Calculated properties

K4PbO3 [Cc]
functional: DFT (PBEsol)
volume: 21.9 Å³ per atom
lab value: K4PbO3 (Pbca): volume 21.81 Å³/atom (diffraction)